Computed values

MACE-MPA-0+D3(BJ) (machine-learned potential) run on Ta2O5 [Pmmn] (remark: doubtful) finished: volume = 14.1 Å³/atom [observed: Ta2O5 (Pmmm): volume 12.73 Å³/atom (diffraction)]
SevenNet-0 (machine-learned potential) run on Fe2Pt3AuNi2 [Pmm2] finished: volume = 13.8 Å³/atom
PBEsol run on NbAl5 [P-3m1] finished: volume = 16.6 Å³/atom
PBEsol run on VWN2 [P-3m1] finished: volume = 9.2 Å³/atom
PW91 run on Sn5Si3 [P3m1], +0.75% biaxial strain in the (0001) plane finished: volume = 30.8 Å³/atom
AM05 run on rock-salt VC [Fm-3m] finished: volume = 8.7 Å³/atom [observed: volume 9.14 Å³/atom (diffraction)]
PBE run on Ge2N2O [Cmc21], -1.2% biaxial strain in the (100) plane finished: volume = 14.1 Å³/atom [observed: unstrained Ge2N2O (Cmc21): volume 13.68 Å³/atom (diffraction)]
r2SCAN run on NaBaHfBiO6 [F-43m], -1.5% uniaxial strain along [110] finished: volume = 14.1 Å³/atom
PBEsol run on Al2PAs [R3m], +0.5% uniaxial strain along [0001] finished: volume = 21.7 Å³/atom
BLYP run on WRu2Al [Fm-3m] finished: volume = 14.9 Å³/atom
PBEsol run on In2AuSb3 [Cm], Imm2 order finished: volume = 32.5 Å³/atom
LDA run on LaH2F [P6/mmm], +0.8% uniaxial strain along [11-20] finished: volume = 16.8 Å³/atom
PBEsol run on PtPb4 [P4/nbm] finished: volume = 26.5 Å³/atom [observed: volume 26.55 Å³/atom (diffraction)]
MACE-MPA-0 (machine-learned potential) run on Eu2STe [P4/mmm] finished: volume = 30.5 Å³/atom
PET-OMat-S (machine-learned potential) run on Ta3NbSi4 [Pmmm] finished: volume = 17.2 Å³/atom
PET-OMAD-S (machine-learned potential) run on KSrI3 [P4/mbm] finished: volume = 46.6 Å³/atom
PBE run on CoPd3Si8 [Cmmm] finished: volume = 15.3 Å³/atom
PET-OMAD-S+D3(BJ) (machine-learned potential) run on Hg4GeS6 [Cc], -0.75% biaxial strain in the (001) plane finished: volume = 22.1 Å³/atom
BLYP run on SrNb2C2 [P2/m], -2% biaxial strain in the (010) plane finished: volume = 18.0 Å³/atom
Stillinger-Weber (force field) run on zinc blende ZnSe, -1.5% biaxial strain in the (110) plane finished: volume = 22.4 Å³/atom [observed: unstrained ZnSe (F-43m): volume 22.76 Å³/atom (diffraction)]
PBE run on Sc2BN3 [I4/mmm] finished: volume = 10.8 Å³/atom
r2SCAN+D3(BJ) run on InB3N4 [C2/m] finished: volume = 10.4 Å³/atom
SevenNet-l3i5 (machine-learned potential) run on ZnCdW2O8 [P2], -0.8% uniaxial strain along [100] finished: volume = 12.4 Å³/atom
PBE run on Sn5Ge3Si2 [Cm], -0.5% biaxial strain in the (001) plane finished: volume = 28.9 Å³/atom